[DFT (LDA)] VSSe [P-6m2, #187], (0001) biaxial strain, ε_∥ = +2%, ε_⊥ = 0: net moment = 0.20 μB per atom
[DFT-PBEsol] Cr3NaN [P-4m2]: density = 5.074 g/cm³, mean distance to the nearest neighbour = 2.139 Å, lattice constant a = 3.963 Å, lattice constant c = 4.022 Å, mean distance from the Na site to its 12 nearest neighbours = 2.817 Å
[PBE+D3] wurtzite SiC: volume = 10.4 Å³ per atom [lab value: volume = 10.34 Å³/atom (diffraction)]
[RPBE] Cd4Sn3Pb [I-42m]: energy of formation = 0.14 eV per atom
[DFT-PBE] Mn6ZnGeC2 [P4/mmm, #123], uniaxial strain ∥ [001]: +1.5%, transverse dimensions constant: net moment = 0.80 μB per atom
[MACE-MPA-0 (machine-learned potential)] CuO [P42/mmc, #131], biaxial ε_∥ = +3%, (001) plane: energy relative to the unstrained cell = 10.71 meV/atom, mean in-plane stress, positive in tension = 5.059 GPa
[optB88-vdW] Li2ScTaS4 [P2/m], +1.5% uniaxial strain along [010]: density of states within about 0.2 eV of the Fermi level = 0.361 states/eV per atom
[DFT-PBEsol] Na2Li2SeTe [P4mm, #99]: mean electron mass = 0.26 electron masses
[DFT-PBEsol] Na4Ag4SeSTe2 [I4mm, #107] (remark: doubtful: the gap is so narrow that the bands may be crossed or inverted): theoretical smallest direct gap = 0.096 eV
[DFT-PBE] MnFe3 [Cmmm, #65]: net moment = 1.82 μB per atom
[EAM (force field)] Pd [Cmcm, #63] (remark: doubtful): energy relative to the I4/mmm structure = 127.7 meV/atom
[DFT-r2SCAN] CaGa2 [P63/mmc], at 0.5 GPa: volume = 20.8 Å³ per atom